Simulation summary

At the HSE06 level, SrPdF₆ in Fm3̄m, cubic shows a calculated smallest direct gap of 4.550 eV, a shear modulus (Hill average) of 18.71 GPa, a Young's modulus (Hill average) of 49.99 GPa, an elastic constant C11 of 129.3 GPa, an elastic constant C12 of 11.50 GPa and an elastic constant C44 of 6.43 GPa.
At the PET-OMAD-S (machine-learned potential) level, CaCu2Au3 in P6/mmm (remark: without LO-TO splitting) shows a highest zone-center phonon of 239 cm⁻¹.
According to PET-MAD-S 1.6 (machine-learned potential), Ca₄Mg₂SbAsBi₂ in Cm, monoclinic has a formation energy of -1.02 eV per atom.
At the HSEsol level, V3MoW in Cmcm shows a calculated band gap of 0.00 eV.
According to HSE06, cubic barium zirconium oxide (+3% shear strain between [110] and [001]) has a calculated band gap of 4.51 eV. In the lab, unstrained BaZrO3 (cubic perovskite, Pm-3m) shows a band gap of 5.3 eV.
At the PBEsol level, NbRhPb in F4̄3m, cubic (remark: doubtful) shows a mean electronic relative permittivity of 25.78 and a long-wavelength refractive index (mean over directions) of 5.077.
According to PBEsol+D3(BJ), Li2BaTiO4 in I-42m has a lowest optical phonon at the zone centre (negative if imaginary) of 147.8 cm⁻¹, a mean electronic relative permittivity of 3.845, a long-wavelength refractive index (mean over directions) of 1.961 and a birefringence (extraordinary less ordinary index) of 0.043.
At the MS2 level, Cs2AgIrCl6 in Fm-3m shows a calculated smallest direct gap of 0.938 eV.
At the r²SCAN+rVV10 level, WSeTe in Cm, monoclinic shows a highest zone-centre vibration of the computed cell of 284.6 cm⁻¹.
At the PBEsol level, ScPt₂Ga in I4̄m2, tetragonal shows a lowest optical phonon at the zone centre (negative if imaginary) of 88.64 cm⁻¹, a resistivity from phonons at 300 K (in the basal plane) of 16.27 μΩ cm, a resistivity from phonons at 300 K (along c) of 23.73 μΩ cm, an electron-phonon coupling constant λ of 0.354 and an electrons' mean free path at 300 K of 8.267 nm.
At the PET-OMAD-S (machine-learned potential) level, Mg₂PtAg in P4/mmm, tetragonal (remark: without LO-TO splitting) shows a highest zone-center phonon of 283 cm⁻¹.
At the rigid-ion Morse (force field) level, SrMg₂Zr₂O₇ in Imm2, orthorhombic (remark: doubtful) shows a bulk modulus of 163 GPa.
According to HSE06, LuScAu2O6 in P2/m (+3% biaxial strain in the (100) plane) has a calculated band gap of 1.51 eV.
At the r²SCAN level, Co2Si in Fm-3m (+2% biaxial strain in the (001) plane) shows a lowest optical phonon at the zone centre (negative if imaginary) of 222.3 cm⁻¹.
According to PBE0, In₃AlN₄ in P4̄3m, cubic (+1% biaxial strain in the (001) plane) has a calculated band gap of 2.13 eV.
At the HSE06 level, Bi₂OS₂ in Ibam, orthorhombic (+1.5% shear strain between [100] and [001]) shows a calculated band gap of 2.10 eV. In experiments on unstrained Bi2OS2 (tetragonal layered, CeOBiS2 type, P4/nmm), the band gap is 0.99 eV (powder, diffuse reflectance).
According to r²SCAN, Al3NAs2 in Imm2 has a calculated smallest direct gap of 0.328 eV.
At the EAM (force field) level, TiTa₂W₃ in Cmm2, orthorhombic shows a bulk modulus of 215 GPa.
According to rVV10+SOC, YSBr in Pmmn, orthorhombic has a calculated band gap of 2.67 eV.
At the PBEsol+DMFT level, PdTeO₃ in P2₁/m, monoclinic shows a largest lasting moment of a d shell in the paramagnet of 0.000 μB and a largest instantaneous moment of a d shell of 0.800 μB.
At the r²SCAN level, chalcopyrite-type CuPN₂ (+2.25% uniaxial strain along [110]) shows an energy relative to the unstrained cell of 3.580 meV/atom and a uniaxial stress, positive in tension of 5.508 GPa.
At the MS1 level, Mg₄SnS₅ in Immm, orthorhombic shows an electron effective mass of 0.38 electron masses.
At the PET-OMat-S (machine-learned potential) level, HfPbSi₂O₈ in I4̄m2, tetragonal shows a volume of 11.6 Å³ per atom.
At the PBEsol level, Mg₃RuNi₂In₃ in P6̄2m, hexagonal shows an elastic constant C33 of 88.19 GPa, an elastic constant C44 of 31.78 GPa, a Poisson's ratio (Hill average) of 0.343, a longitudinal speed of sound in a polycrystal of 4.305 km/s, a transverse speed of sound in a polycrystal of 2.104 km/s and an elastic Debye temperature of 274.6 K.
According to DD-r²SCANH, MgCd₂S₃ in I4̄m2, tetragonal (+1.5% uniaxial strain along [001]) has a calculated band gap of 3.27 eV.
At the PBEsol level, ZrTiGe₂O₈ in Immm, orthorhombic (at 5 GPa) shows a calculated smallest direct gap of 1.477 eV.
According to PBEsol, RbKS₆ in C2/m, monoclinic has a calculated band gap of 0.00 eV.
According to PBEsol, BeSiBi₂ in I4̄2d, tetragonal has a shear modulus (Hill average) of 31.96 GPa, a Young's modulus (Hill average) of 79.45 GPa, an elastic constant C11 of 80.73 GPa, an elastic constant C12 of 38.00 GPa, an elastic constant C13 of 35.83 GPa and an elastic constant C33 of 82.84 GPa.
According to LDA, ZrAuZn₄ in P6/mmm, hexagonal has a volume of 15.1 Å³ per atom.
At the LDA level, AuInAg₂ in P4/mmm, tetragonal (remark: doubtful) shows a mean Fermi velocity of 9.789 10⁵ m/s.
At the SevenNet-l3i5 (machine-learned potential) level, B1 indium mononitride (-1.5% uniaxial strain along [110]) (remark: without LO-TO splitting) shows a highest zone-center phonon of 290 cm⁻¹. Measurements on InN (F-43m) find a highest zone-centre phonon of 457 cm⁻¹ (film, Raman scattering).
According to PBEsol, TaZr3CN3 in P4mm has a bulk modulus of 279 GPa.